Calculated properties

NiCuAl2 [R3m] was studied in r2SCAN, where its density of states within about 0.2 eV of the Fermi level equals 0.430 states/eV per atom.
CdAsTe3 [C2/m] (under biaxial strain of -1% in the (001) plane) was studied in PBE+D3(BJ), where its volume equals 30.3 Å³ per atom.
Ti4Co5Ni [P4/mmm] (+1% biaxial strain in the (110) plane, other dimensions held) was studied in PBEsol (remark: doubtful), where its density of states within about 0.2 eV of the Fermi level equals 1.173 states/eV per atom, its largest spin moment on one atom equals 0.558 μB and its energy relative to the unstrained cell equals 3.500 meV/atom.
Within PET-OMat-S (machine-learned potential), ordered Hf0.5Ti0.5O2 [Pmmm] is found to have a volume of 11.7 Å³ per atom.
Within LDA, RbAu2Br3 [Cmcm] is found to have a mean electron effective mass of 0.42 electron masses.
Within PBE+D3(BJ), HfTiBr8 [P2] (on the lattice of HfTiCl8) is found to have a mean distance to the nearest neighbour of 2.458 Å and a mean distance from the Br site to its first shell of neighbours of 2.553 Å.
Within PBEsol, HfSi5C4Ge2 [P3m1] is found to have a density of states within about 0.4 eV of the Fermi level of 0.248 states/eV per atom.
ordered Cd0.25Hg0.75S0.75Te0.25 [Pmm2] was studied in PBE, where its density of states within about 0.2 eV of the Fermi level equals 0.422 states/eV per atom.
ordered Sn0.5Ge0.5 [P-6m2] (under biaxial strain of +1% in the (11-20) plane) was studied in GFN1-xTB (tight binding), where its energy relative to the unstrained cell equals 1.909 meV/atom and its mean in-plane stress, positive in tension equals 1.044 GPa.
Within SevenNet-l3i5 (machine-learned potential), Mg3NiSi2O8 [Pmc21] is found to have a bulk modulus of 120 GPa.
Within PBE, GdInN2 [R-3m] (under biaxial strain of +1% in the (0001) plane) is found to have a volume of 14.4 Å³ per atom.
Experimentally, CoGa (Pm-3m) has a volume of 11.92 Å³/atom (diffraction). B2 CoGa was studied in r2SCAN, where its volume equals 11.5 Å³ per atom.
Within PBE+U, NdMn4Cu3O12 [Im-3] is found to have a volume of 10.4 Å³ per atom.
Within r2SCAN+rVV10, Ba2PbZrO6 [P4/mmm] is found to have a mean electron effective mass of 0.30 electron masses.
B1 cadmium selenide was studied in PBE, where its mean Fermi velocity equals 4.278 10⁵ m/s.
NiPS3 (nickel thiophosphate) [C2/m] was studied in PBE+D3(BJ), where its shortest distance from S to its first shell of neighbours equals 2.038 Å and its longest distance from S to its first shell of neighbours equals 2.042 Å.